Calculated properties

PBEsol gives In$_{3}$MnSr in Pm$\bar{3}$m, #221 ([001] axis strained uniaxially by +1%) a net magnetic moment μ of 0.0 Bohr magnetons per atom.
HSE06 predicts that BaF$_{6}$NaV in P312, #149 (ε$_{biax}$ = +1% in the (0001) plane) has a calculated energy gap of 3.7 eV.
TPSS gives Cu$_{2}$SbSn in P$\bar{6}$m2, #187 (lattice parameters set to Ni$_{2}$SnSb values) (remark: doubtful) a ⟨v$_{F}$⟩ of 9.295 10⁵ m/s.
MACE-MPA-0 (machine-learned potential) predicts that Ag$_{2}$S$_{3}$ in Fdd2, #43 has a volume of 25 Å³/atom.
SevenNet-l3i5 (machine-learned potential) predicts that NbMo2Mn6Si3 in C2/m has a volume of 13 Å³/atom.
HSE06 predicts that Pt$_{2}$Se$_{5}$Te$_{3}$Zr$_{2}$ in Pm, #6 ([010] axis strained uniaxially by +0.8%) has a calculated energy gap of 0.0 eV.
r2SCAN predicts that Mg$_{2}$Pt$_{3}$Sc$_{2}$ in R$\bar{3}$m, #166 has a unit cell dimension a of 4.578 Å, a c of 21.45 Å, a D$_{calc}$ of 9.259 g cm⁻³ and a mean nearest-neighbor separation of 2.699 Å.
PBEsol predicts that O$_{6}$PbSc$_{2}$Zr in R3, #146 has a photon energy at which the absorption coefficient reaches 10 μm⁻¹ of 3.641 eV, a R(589 nm) of 18.86 %, an index of refraction n for 589 nm light of 2.535, an absorption index k at 589 nm of 0.000, an index of refraction n for 193 nm light of 2.310 and an absorption index k at 193 nm of 2.002.
HSE06 predicts that W2AlInS8 in Cm has a photon energy at which the absorption coefficient reaches 10 μm⁻¹ of 1.458 eV, a R(589 nm) of 43.36 %, an index of refraction n for 589 nm light of 4.158, an absorption index k at 589 nm of 1.660, an index of refraction n for 193 nm light of 2.270 and an absorption index k at 193 nm of 1.539.
PET-OMat-S (machine-learned potential) gives Ti2RhCu3Al2 in P3m1 a B$_{0}$ of 132 GPa.
SevenNet-0 (machine-learned potential) predicts that Cs$_{2}$FH$_{5}$Sn in I4mm, #107 has a min. optical phonon freq. at Γ (imag. as negative) of 52.86 cm-1.
r2SCAN predicts that Br$_{2}$CrI in C2, #5 (ferromagnetic order) has a highest spin magnetic moment among all atomic sites of 3.011 Bohr magnetons.
PET-OMat-S (machine-learned potential) predicts that GePbSi$_{3}$ in Imm2, #44 has a volume of 25 Å³/atom.
r2SCAN gives In$_{3}$Ni$_{4}$SbSn$_{2}$ in P3m1, #156 a mean density of states in a window of roughly ±0.2 eV centred on E$_{F}$ of 0.364 states/eV per atom.
MACE-MPA-0 (machine-learned potential) predicts that Pd3O8 in R-3 has a B$_{0}$ of 87 GPa.
PET-MAD-S 1.6 (machine-learned potential) predicts that CdHg$_{4}$S$_{2}$Se$_{4}$Zn in Cm, #8 ((100) biaxial strain, ε$_{∥}$ = +4.5%, ε$_{⊥}$ = 0) has an elastic strain energy of 36.41 meV/atom and a half-trace of the in-plane stress tensor (compression negative) of 4.328 GPa.
PBEsol gives Ba$_{2}$O$_{6}$SeZn in Fm$\bar{3}$m, #225 an enthalpy of formation of -1.8 eV per atom.
r2SCAN gives IrNi$_{2}$Sc$_{4}$Zn in R$\bar{3}$m, #166 ([1$\bar{1}$00] axis strained uniaxially by -1.5%) a calculated energy gap of 0.0 eV.
MACE-MPA-0+D3(BJ) (machine-learned potential) predicts that MgAl2SnO6 in P-3m1 has an enthalpy of formation of -2.6 eV per atom.
WC gives Mg2HgMnTe4 in P3m1 (remark: not the ground state) an enthalpy of formation of -0.4 eV per atom.
r2SCAN gives AuC$_{2}$GeMo$_{4}$ in P$\bar{6}$m2, #187 a volume of 14 Å³/atom.
HSE06 predicts that Co$_{2}$CuNbTi in Cmmm, #65 has a calculated energy gap of 0.0 eV.
MACE-MPA-0 (machine-learned potential) gives FeMo$_{4}$ in I4/m, #87 an enthalpy of formation of 0.1 eV per atom.
LDA gives Co$_{4}$Ir$_{3}$ in Immm, #71 (under 3 GPa) a mean density of states in a window of roughly ±0.2 eV centred on E$_{F}$ of 1.468 states/eV per atom, a spin polarisation in the vicinity of the Fermi level of 3.80 % and a highest spin magnetic moment among all atomic sites of 0.706 Bohr magnetons.
r2SCAN predicts that PbGe3C2 in P3m1 (-0.75% biaxial strain in the (11-20) plane) has a volume of 18 Å³/atom.
optPBE-vdW gives BiGaIn$_{6}$ in P4/mmm, #123 (ε$_{biax}$ = -3% in the (100) plane) a mean density of states in a window of roughly ±0.2 eV centred on E$_{F}$ of 0.476 states/eV per atom.
MS-B86bl gives monoclinic NbTe2 in C2/m (+1.5% biaxial strain in the (010) plane) a mean density of states in a window of roughly ±0.2 eV centred on E$_{F}$ of 0.408 states/eV per atom.
r2SCAN+D3(BJ) predicts that C$_{10}$H$_{6}$B$_{2}$F$_{4}$N$_{4}$ in C2/m, #12 has a calculated energy gap of 4.0 eV.
PBEsol predicts that Cu$_{3}$GaTe$_{4}$ in I$\bar{4}$2m, #121 has an elastic modulus C$_{33}$ of 72.47 GPa, an elastic modulus C$_{44}$ of 19.31 GPa, a Poisson's ratio ν$_{H}$ in the Hill approximation of 0.400, a longitudinal acoustic velocity (polycrystalline average) of 3.543 km/s, a speed of sound (shear waves, polycrystal) of 1.449 km/s and an elastic Debye temperature θ$_{D}$ of 166.1 K.
r2SCAN predicts that PbZnSe2 in I-42d has a volume of 27 Å³/atom.
r2SCAN predicts that AuFe in R$\bar{3}$m, #166 has a mean density of states in a window of roughly ±0.2 eV centred on E$_{F}$ of 0.780 states/eV per atom, a spin polarisation in the vicinity of the Fermi level of -66.11 %, a highest spin magnetic moment among all atomic sites of 3.120 Bohr magnetons and a relative energy E$_{rel}$ (reference: P4/mmm structure) of 114.7 meV/atom. In experiments on AuFe (P4/mmm), the ordered moment is 2.5 μB (film, for Fe).
HSE06 predicts that cubic perovskite CsF$_{3}$Zn has an enthalpy of formation of -2.6 eV per atom.